Computed values

## B-tantalum pentoxide, ε_[100] = -3%, uniaxial
GW (G0W0@r²SCAN) results
computed E_gap: 4.93 eV
experiment: unstrained Ta2O5 (phase not stated): band gap 4.1 eV (approximate value)

## Ba2Ag4InGe3 (P-4m2, No. 115), with the lattice vectors of Ba2Ag4InSn3
HSE03 results
computed E_gap: 0.00 eV

## MnLi3Zn4 (P4/mmm)
TPSS results
computed E_gap: 0.00 eV

## In5Ga2Sb7 (R3m, No. 160)
HSE12 results
computed E_gap: 0.35 eV

## C20H10N4O2 (P-1, No. 2)
M08-SO results
computed E_gap: 4.18 eV

## K2NiF4-type strontium orthostannate (I4/mmm, No. 139)
DD-RSH-CAM results
computed E_gap: 5.90 eV
experiment: Sr2SnO4 (Cmce): optical gap 4.6 eV (roughly, at an unstated temperature, by optical absorption)

## Na2InBiI6 (R3, No. 146), ε_biax = +0.5% in the (0001) plane
HSE06 hybrid DFT results
computed E_gap: 2.28 eV

## 2H-LiTaS2, ε_[1-100] = -0.5%, uniaxial
HSE06@PBE results
computed E_gap: 1.09 eV

## indium oxide (In2O3) (C2/m, No. 12)
HSE06 hybrid DFT results
computed E_gap: 2.05 eV
experiment: In2O3 (cubic, Ia-3): band gap 2.6 eV (indirect, forbidden)

## La3Au3Bi2AsH3 (R3)
SCAN results
computed E_gap: 0.46 eV

## CuAl2-type dimolybdenum boride, ε = +1% along [001], all other strain components zero
vdW-DF3-opt1 results
computed E_gap: 0.00 eV
experiment: unstrained Mo2B (I4/mcm): band gap 0 eV (a metal, no gap)

## Pt2Ni3Al5 (C2/m, No. 12), +3% (001) biaxial strain, out-of-plane dimension fixed
r2SCAN meta-GGA results
computed E_gap: 0.00 eV

## Zr8In4GaSn3 (I4/mmm, No. 139), with the lattice vectors of Zr8In4Al3Ga
DFT (PBEsol) results
computed E_gap: 0.00 eV

## Ba2HfSTe2Se (Immm, No. 71), +1.6% (010) biaxial strain, out-of-plane dimension fixed
M11 results
computed E_gap: 5.46 eV

## C8H6S2 (P2_1/c, No. 14), strained +2.4% in shear between [001] and [010]
PBEsol+D3(BJ) results
computed E_gap: 2.48 eV

## CCl3F3Si (C2/m, No. 12), at a pressure of 3 GPa
BEEF-vdW results
computed E_gap: 6.21 eV